Computed values

When AgRhRu2 [P3m1] is calculated with PBEsol, the softest optical mode frequency at q = 0 (negative if unstable) is 64.27 cm-1, the phonon contribution to the basal-plane electrical resistivity at 300 K is 13.16 μΩ cm, the phonon resistivity ρ_ph parallel to c at T = 300 K is 27.30 μΩ cm, the electron-phonon coupling parameter is 0.630 and the mean free path of electrons at 300 K is 4.921 nm.
When CNZr2 [R3m] is calculated with r2SCAN, the atomic volume is 15.8 Å^3/atom.
We ran r2SCAN on infinite-layer CaCuO2 (at 5 GPa) and found that its basal-plane resistivity scaling figure of merit (ρ_0λ) is 12.06 10⁻¹⁶ Ω m² and its ρλ product along [001] is 796.2 10⁻¹⁶ Ω m².
When COTi2 [R-3m] is calculated with r2SCAN, the (ρλ)_avg over directions is 8.867 10⁻¹⁶ Ω m², the basal-plane resistivity scaling figure of merit (ρ_0λ) is 6.816 10⁻¹⁶ Ω m², the ρλ product along [001] is 22.28 10⁻¹⁶ Ω m², the polycrystalline Poisson's ratio ν (Hill average) is 0.246, the longitudinal sound speed in the polycrystalline material is 9.174 km s⁻¹ and the polycrystalline shear wave velocity is 5.324 km s⁻¹.
In experiments on Sr (Fm-3m), the volume is 56.32 Å³/atom (diffraction). When hcp Sr [P6_3/mmc] is calculated with PBEsol, the atomic volume is 52.4 Å^3/atom.
Measurements on TaV2 (Fd-3m) find a = 7.16 Å (MgCu2 type, neutron diffraction). We ran PBEsol on C15 TaV2 [Fd-3m] and found that its a is 7.051 Å, its calculated density is 10.72 g/cm^3, its mean distance to the closest neighbouring atom is 2.636 Å, its shortest Ta–neighbor distance in the first coordination shell is 2.923 Å and its longest Ta bond length in the first coordination shell is 3.053 Å.
We ran PBEsol on ordered Ga0.5Al0.5As [R-3m] and found that its formation enthalpy is -0.13 eV/atom.
When Sc (P63/mmc) is measured, the shear modulus is 29.1 GPa (α, close-packed hexagonal, 300 K), the Young's modulus is 75.5 GPa (296 K, low reliability), the C11 is 98.1 GPa (α, close-packed hexagonal, single crystal, 300 K), the C12 is 39.7 GPa (hcp, 300 K), the C13 is 29.4 GPa (295 K, measured values compiled by Hearmon) and the C33 is 106.9 GPa (α, hcp, 300 K). We ran PET-MAD-S 1.6 (machine-learned potential) on hcp Sc [P6_3/mmc] and found that its modulus of rigidity (Hill average) is 34.81 GPa, its Hill-averaged Young's modulus is 84.09 GPa, its elastic constant C11 is 97.11 GPa, its elastic constant C12 is 26.80 GPa, its elastic constant C13 is 24.16 GPa and its elastic constant C33 is 88.16 GPa.
When IK (Fm-3m) is measured, the bulk modulus is 12 GPa (295 K, average of room-temperature measurements in Landolt-Börnstein). We ran PBEsol on NaCl-type IK and found that its compression modulus is 12 GPa.
When NiAs-type PtSn (at 4 GPa) is calculated with LDA, the softest optical mode frequency at q = 0 (negative if unstable) is 85.53 cm-1.
When Al3As2P [P3m1] is calculated with PET-OMAD-S (machine-learned potential), the formation enthalpy is -0.47 eV/atom.
When CsPS4Zn [I-4] is calculated with PBE (remark: doubtful), the hole conductivity effective mass (directional harmonic mean) is 1.390 mₑ.
We ran r2SCAN on ordered In0.75Al0.25N [R-3m] and found that its a is 3.188 Å, its unit-cell parameter c is 31.52 Å, its calculated density is 7.677 g/cm^3 and its mean distance to the closest neighbouring atom is 2.237 Å.
As measured, unstrained AlAs (F-43m) has a smallest direct gap of 3.13 eV. When zinc-blende AlAs [F-43m] (-2% uniaxial strain along [111]) is calculated with GW (G0W0 from PBE), the calculated minimum vertical band gap is 2.637 eV.
When TaW2 [I4/mmm] is calculated with PET-MAD-S 1.6 (machine-learned potential), the softest optical mode frequency at q = 0 (negative if unstable) is 141.8 cm-1.
We ran PBEsol on TiMoN [R3m] (on the lattice of TiMoC) and found that its mean distance to the closest neighbouring atom is 2.085 Å and its avg. NN distance at the N site (6 neighbors) is 2.091 Å.
When B2NP [P-4m2] (+4.5% uniaxial strain along [001]) is calculated with r2SCAN, the average lateral strain is -0.755 %.
As measured, unstrained OZn (zinc blende, F-43m) has a band gap of 3.27 eV. When zinc-blende OZn (uniaxially strained by -4.5% along [111]) is calculated with PBE0, the calculated minimum vertical band gap is 3.054 eV.
When AuTa3 [Fm-3m] is calculated with PET-OMAD-S (machine-learned potential), the compression modulus is 200 GPa.
When chalcopyrite AlCuSe2 is calculated with PBEsol, the modulus of rigidity (Hill average) is 29.48 GPa, the Hill-averaged Young's modulus is 77.98 GPa, the elastic constant C11 is 97.90 GPa, the elastic constant C12 is 59.70 GPa and the elastic constant C13 is 61.63 GPa.
We ran optB88-vdW on NaNbS2 [P63/mmc] and found that its electron effective mass is 0.56 mₑ.
Experimentally, CdSe (zincblende, F-43m) at ambient pressure has a band gap of 1.7 eV (300 K). We ran PBEsol on sphalerite-type CdSe (at 1 GPa) and found that its calculated E_g is 0.52 eV.
When Al3As2InP2 [P-4m2] is calculated with PBEsol, the a is 4.013 Å, the unit-cell parameter c is 11.33 Å, the calculated density is 3.709 g/cm^3 and the mean distance to the closest neighbouring atom is 2.434 Å.
We ran GW (G0W0 from PBE) on ClCsO3 [R3m] (lattice fixed to that of RbO3Cl) (remark: doubtful: the step to a band edge, which was taken from another method's bands, may not hold here) and found that its calculated E_g is 8.30 eV.